Calculated properties

We ran PBEsol on ZnO (zinc(II) oxide) (P3m1) and found that its computed Eg is 0.7 eV. Experiment gives ZnO (P63mc) a band gap of 3.4 eV.

We ran LDA on tetradymite-type Bi2Te2Se (applied [11-20]–[1-100] shear of +5.4%) and found that its ΔE vs. the undeformed cell is 8.576 meV/atom and its σ_shear is 1.645 GPa.